r2SCAN+rVV10 predicts that a (111)-oriented Zr5S2 surface (space group C2/c) has a surface energy of 1.77 J/m2.
r2SCAN gives Zr2MgTe4 (space group P-1) a formation energy per atom of -1.03 eV per atom.
r2SCAN gives AuCd15Hg16O16Se16 (space group P1) an incompressibility of 57 GPa.
HSE06 predicts that Ga20InAg3S32 (space group I-42m) has a calculated band gap with SOC of 1.32 eV, a ρ of 3.70 g/cc and an energy relative to competing phases of 29 meV/atom.
r2SCAN+rVV10 gives a (010)-oriented HgRb2Se2 surface (space group Ibam) an ionization potential (IP) of 3.82 eV.
r2SCAN0 gives Y8Si7O28N (space group Cm) a calculated energy band gap of 4.76 eV.
HSE06 predicts that MgSr2P2 (space group Cmc21) has a magnetic moment of 0.00 μ_B/atom.
HSE06 gives Mo2In18SeO36 (space group P-3) a calculated band gap with SOC of 3.28 eV, a ρ of 7.02 g/cc and an energy relative to competing phases of 43 meV/atom.
r2SCAN predicts that a (111)-oriented antifluorite dipotassium monoxide surface (space group Fm-3m) has an ionization potential (IP) of 2.03 eV.
r2SCAN+rVV10 predicts that Nb5Sb4 (space group I4/m) has a magnetic moment of 0.00 μ_B/atom.
r2SCAN predicts that the (310) surface of SrAg4In8 (space group I4/mmm) has a surface energy of 0.57 J/m2.
r2SCANh gives Mn3Li2Si3O10 (space group C2/c) a calculated energy band gap of 3.88 eV.
LDA gives AlTa2C (space group P63/mmc) a ρ of 12.03 g/cc, an energy relative to competing phases of -12 meV/atom and a DOS at the Fermi level of 0.34 per eV per atom. In experiments on it, the density is 11.82 g/cm³.
r2SCAN+rVV10 predicts that Tl7Hg2 (space group C2/m) has a formation energy per atom of 0.00 eV per atom.
r2SCAN+rVV10 gives orthorhombic magnesium germanium nitride (space group Pna21) a formation energy per atom of -0.79 eV per atom.
the study of adsorption in HSE06+D4 (starting from r2SCAN's structures) gives a (001)-oriented Zn2Ir2Ba surface (space group I4/mmm) a carbon adsorption energy E_ads at the HSE06-D4 level of 0.73 eV, an oxygen adsorption energy E_ads at the HSE06-D4 level of -0.68 eV and a carbon adsorption energy minus oxygen adsorption energy using HSE06 with the D4 dispersion correction of 1.41 eV.
r2SCAN+rVV10 gives SrAcIn4Bi4 (space group P-3m1) a ρ of 7.32 g/cc, an energy relative to competing phases of 86 meV/atom, an atomization energy per atom of 3.07 eV per atom and a DOS at the Fermi level of 0.41 per eV per atom.
r2SCAN gives a (110)-oriented MgCu2SiTe3S surface (space group Cm) a surface energy of 0.40 J/m2.
r2SCAN predicts that BaTa2O6 (barium metatantalate) (space group P-31m) has a ρ of 7.01 g/cc, an energy relative to competing phases of 16 meV/atom and an atomization energy per atom of 7.12 eV per atom. Measurements on BaTa2O6 (hexagonal, P6/mmm) find a density of 7.65 g/cm³ (experimental density).
r2SCAN predicts that NdKO2 (space group R-3m) has a volume of 17.7 Å³/atom.
r2SCAN gives Al5As3Se3 (space group Pmm2) a calculated energy band gap of 1.67 eV.
r2SCAN+rVV10 gives BaMg2Pt (space group Cmcm) an incompressibility of 39 GPa.
r2SCAN gives covellite copper(II) sulphide (space group P63/mmc) a volume of 16.8 Å³/atom. Measurements on CuS (P63/mmc) find a volume of 16.96 Å³/atom (295 K, diffraction).
r2SCAN+rVV10 gives TaCo2Te2 (space group Pnma) an exfoliation energy without dispersion correction of 4 meV Å⁻².
r2SCAN predicts that InNaSb (space group C2/m) has a ρ of 4.50 g/cc, an energy relative to competing phases of 1 meV/atom and an atomization energy per atom of 2.42 eV per atom.
r2SCAN predicts that Pd4RuTi3 (space group P4/mmm) has a ρ of 9.26 g/cc, an energy relative to competing phases of 26 meV/atom, an atomization energy per atom of 5.26 eV per atom and a DOS at the Fermi level of 0.47 per eV per atom.
HSE06 predicts that Ba2CoSi2O7 (space group P-421m) has a volume of 15.3 Å³/atom. Measurements on Ba2CoSi2O7 (P-421m) find a volume of 14.85 Å³/atom (293 K, diffraction).
r2SCAN gives VCa16Si7O32 (space group P1) a ρ of 3.36 g/cc, an energy relative to competing phases of 21 meV/atom and an atomization energy per atom of 6.16 eV per atom.
r2SCANh gives Mg15PbC8 (space group F-43m) a ρ of 3.32 g/cc and an energy relative to competing phases of 364 meV/atom.
r2SCAN gives a (103)-oriented Zn2Pd2Sr surface (space group I4/mmm) a surface energy of 0.94 J/m2.
r2SCAN predicts that NiBe3Cd4Sn8P16 (space group I-4) has an incompressibility of 71 GPa.
the study of adsorption in HSE06+D4 (starting from r2SCAN's structures) gives a (0001)-oriented Hf3YN4 surface (space group P63/mmc) a hydrogen adsorption energy E_ads at the HSE06-D4 level of -1.28 eV, a nitrogen adsorption energy E_ads at the HSE06-D4 level of -0.59 eV and a hydrogen adsorption energy minus nitrogen adsorption energy using HSE06 with the D4 dispersion correction of -0.69 eV.